Computed values

Ti3Co2Cu2 (I4/mmm) by PBEsol => spin polarisation near the Fermi level -30.64 %, largest spin moment on one atom 0.478 μB
BiDyBa$_{2}$O$_{6}$ (No. 225), under 2 GPa by PBEsol => spin polarisation near the Fermi level -96.43 %, largest spin moment on one atom 4.901 μB
pyrochlore Lu2V2O7 (Fd-3m), at 2 GPa by PBEsol => spin polarisation near the Fermi level 97.70 %, largest spin moment on one atom 0.999 μB; vs lab value: Lu2V2O7 (Fd-3m) at ambient pressure: ordered moment 0.95 μB (powder, for V, 5 K, SQUID saturation moment per V)
NiNO2F6 (Cmmm) by rev-vdW-DF2 => spin polarisation near the Fermi level -81.15 %, largest spin moment on one atom 0.341 μB